Within HSE12, Ti5Al2C3 (R-3m) is found to have a mean density of states in a window of roughly ±0.2 eV centred on EF of 0.209 states/eV per atom.
Within mBEEF, Sr2Zn3Ga4Pb (P-4m2) (remark: doubtful: it includes the strain energy of another functional's geometry) is found to have a formation energy from the elements of -0.36 eV atom⁻¹.
Within PBEsol, Cd2Mg6S5Te3 (P3m1) is found to have a volume of 26.7 Å^3/atom.
K2BiSbO4 (C2) was studied in MACE-MPA-0+D3(BJ) (machine-learned potential), where its min. optical phonon freq. at Γ (imag. as negative) equals 74.32 cm⁻¹.
Within PBEsol, CaPtPd2 (P4/mmm) is found to have a volume of 16.5 Å^3/atom.
Within PBEsol, LaFeO3 (P4/mbm) is found to have a mean density of states in a window of roughly ±0.2 eV centred on EF of 0.531 states/eV per atom, a near-EF spin polarization of -64.66 % and a maximum site-projected spin moment of 2.454 Bohr magnetons. Measurements on LaFeO3 (orthorhombic perovskite, Pnma) find an ordered moment of 4.6 μB (for Fe).
Co4PtNi (P-6m2) was studied in r2SCAN+rVV10, where its formation energy from the elements equals 0.00 eV atom⁻¹.
Ga2Al4N5As (Cm) was studied in LDA (remark: doubtful: it includes the strain energy of another functional's geometry), where its formation energy from the elements equals -1.25 eV atom⁻¹.